Compound & Symmetry & System & Functional & Remark & Calculated band gap [eV] & experimental value \\
\hline
Sn$_2$SiGeO$_8$ & Immm, No. 71 & (001)-plane biaxial strain: -2.25% & GLLB-SC & - & 4.26 & - \\
InTe & R3m, No. 160 & - & DFT-LDA & doubtful: the gap is so narrow that the bands may be crossed or inverted & 0.08 & InTe (tetragonal TlSe-type, I4/mcm): band gap 0.4 eV (77 K, scanning tunnelling spectroscopy) \\